Simulation summary

tetragonal NaLiCdTiO4 in I-4 (biaxial ε_∥ = -1.5%, (001) plane) was studied in CHGNet 0.3.0 (machine-learned potential), where its cell volume per atom equals 14.0 Å³ per atom.

monoclinic TiVGe2Si2 in C2 was studied in r²SCAN, where its electron-phonon coupling constant λ equals 0.221 and its electron mean free path λ (300 K) equals 12.62 nm.

Within PBEsol, Cs3AuBr2 in I4/mmm is found to have a lowest Γ-point phonon frequency excluding acoustic modes (imaginary reported as negative) of 17.02 cm^-1, an orientationally averaged electronic relative permittivity ε_r,∞ of 3.070, an orientationally averaged refractive index in the long-wavelength limit of 1.752 and a Δn (n_e − n_o) of -0.029.

trigonal HfPtS3Te in P3m1 was studied in optB88-vdW (remark: doubtful: the gap is so narrow that the bands may be inverted), where its hole effective mass (harmonic mean over directions) equals 1.647 m_0.

Within r2SCAN+D3(BJ)-ATM, VNbMoP3 in R3 (-1.6% biaxial strain in the (0001) plane) is found to have a cell volume per atom of 14.2 Å³ per atom.

tetragonal Sr2FeO2F2 in I4/mmm was studied in PBEsol, where its density of electronic states g(E) within roughly 0.2 eV on either side of the Fermi level equals 0.328 states/eV per atom, its spin polarisation near the Fermi level equals -72.94 % and its largest local spin magnetic moment μ_spin equals 2.723 μ_B.

Ir4Cu3 in R3 (at 20 GPa) was studied in r²SCAN, where its density of electronic states g(E) within roughly 0.2 eV on either side of the Fermi level equals 0.846 states/eV per atom.

monoclinic Ag2Ga2SSe3 in C2 was studied in PBEsol, where its cell volume per atom equals 23.3 Å³ per atom.

orthorhombic Ta3W5 in Pmm2 was studied in PBEsol, where its theoretical VBM–CBM gap equals 0.00 eV.

Within LDA, orthorhombic Sn2Cl3Br in Cmcm (remark: doubtful) is found to have a conduction-band effective mass of 0.93 m_0.

orthorhombic ScIn2AlN4 in Cmmm (-1% uniaxial deformation along [001]) was studied in revTPSS, where its theoretical VBM–CBM gap equals 1.02 eV.

In experiments on InPO4 (Cmcm), the volume is 11.75 Å³/atom (diffraction). Within PBEsol, orthorhombic indium phosphate (InPO4) in C222_1 is found to have a cell volume per atom of 15.5 Å³ per atom.

Within optB88-vdW, rhombohedral Bi2PS in R-3m is found to have a cell volume per atom of 26.1 Å³ per atom.

Within WC, tetragonal InGa2P3 in I-4m2 (at p = 8 GPa) is found to have a theoretical E_g^dir of 1.355 eV.

Within r²SCAN, Cs3KRb2Au3Cl3 in Cm is found to have a Γ-point frequency of the computational cell's topmost phonon branch of 119.6 cm^-1 and a mixing energy relative to CsRbAuCl and CsKAuCl in the R3m structure of 0.836 meV atom⁻¹.

hexagonal SrCdOSe in P6_3mc (using the BaCdOSe cell parameters) was studied in PBEsol, where its theoretical VBM–CBM gap equals 1.25 eV.